First-principles data

[r2SCAN+D4] BiSbS₃ (space group Pmn2₁): calculated band gap = 1.41 eV
[HSE] Ga₅P₂As₃ (space group C2): calculated band gap = 1.93 eV [experiment: GaAs0.6P0.4 (alloy, F-43m): band gap = 1.91 eV (300 K)]